Computed values

We ran r2SCAN+U on SrCr2O6 [No. 12] and found that its density ρ is 4.19 g cm⁻³ and its energy above the convex hull of competing phases is 196 meV atom⁻¹. When spinel Lu2CdSe4 is calculated with r2SCAN+rVV10, the lattice thermal conductivity along the most conductive direction at 300 K (BTE, r2SCAN) is 3.86 W/(m·K). When Ba3ThTe7 [No. 44] is calculated with AMSET without the carriers' screening of phonons (r2SCAN's bands fitted to HSE06's, with spin-orbit coupling), the POP share of the total electron scattering rate at 300 K (pure crystal) is 84 %, the AMSET peak σS² along the most favourable axis divided by σS² along the least favourable axis at equal n-type doping and 300 K is 1000, the peak n-type thermoelectric power factor S²σ at 300 K along the most favorable axis, from AMSET is 26.2 μW/(cm K²), the electrical conductivity at an electron concentration of 10¹⁹ cm⁻³ and 300 K (AMSET) is 88 S/cm and the electron mobility at n = 10¹⁹ cm⁻³ and 300 K (AMSET) is 55 cm² V⁻¹ s⁻¹. We ran rev-vdW-DF2 on ordered Bi2Te1.5S1.5 [No. 160] and found that its volume per atom is 30.3 Å3/atom. When Zn2VN3 [Cmc21] is calculated with G0W0 with spin-orbit coupling, the calculated bandgap is 2.36 eV. In the lab, Zn2VN3 (alloy, P63mc) shows a band gap of 2.15 eV (film, optical transmittance edge). When orthorhombic strontium cerate is calculated with r2SCAN+rVV10, the total magnetic moment per atom is 0.00 μB per atom. We ran Boltzmann equation in r2SCAN, with Hg's mass set to 69.7 on HgGa4Sb4Te [No. 160] (temperature: 300, grain: 20, mass of: Hg, mass: 69.7) and found that its coherence fraction κC/(κP + κC) at 300 K from r2SCAN BTE calculations with one element's mass modified is 2.76 %, its relative weight of four-phonon processes in the scattering of heat-conducting phonons at 300 K after changing the mass of one atomic species (r2SCAN Boltzmann transport) is 26.3 %, its phonon mean free path at 50% cumulative lattice thermal conductivity at 300 K (BTE, r2SCAN, one element's mass changed) is 30.5 nm, its κL along a at 300 K (BTE, r2SCAN, one element's mass modified) is 5.62 W/(m·K), its b-axis lattice thermal conductivity at 300 K (BTE, r2SCAN) with the atomic mass of one element changed is 5.62 W/(m·K) and its r²SCAN Boltzmann transport lattice thermal conductivity κ_lat along c at 300 K with an artificial mass for one element is 2.36 W/(m·K). When K2Mo2O7 (potassium dimolybdate) [No. 2] is calculated with DFT-HSE06, the calculated bandgap is 4.87 eV. We ran DFT-HSE06 on NaCaNdF6 [No. 143] (remark: 4f levels left out) and found that its calculated minimum direct energy gap is 9.80 eV and its calculated band gap including spin-orbit coupling is 9.77 eV. When Ga2SiTe [No. 122] is calculated with DFT-r2SCAN, the lattice thermal conductivity along the most conductive direction at 300 K (BTE, r2SCAN) is 12.26 W/(m·K). We ran DFT-r2SCAN on Fe3Ir [P4/mmm] and found that its enthalpy of formation is -0.16 eV/atom. When the (11-1) surface of Al2Si2O7 [C2/c] is calculated with r2SCAN+rVV10, the surface energy γ is 1.26 J/m2. When fluorite CdF2 [Fm-3m] is calculated with BSE on r2SCAN, the fluorine K-edge XANES linear dichroic signal is 0.00 Mb and the Bethe-Salpeter exciton binding energy Eb of the first F 1s absorption peak is -1.4 eV. When Bi4CdTe7 [No. 164] is calculated with HSE06+D3, the enthalpy of formation is -0.29 eV/atom. When Ba2LaCu2NbO8 [No. 46] is calculated with r2SCAN+U, the volume per atom is 13.6 Å3/atom. We ran DFT-r2SCAN on SrHgAl [No. 44] and found that its volume per atom is 26.2 Å3/atom.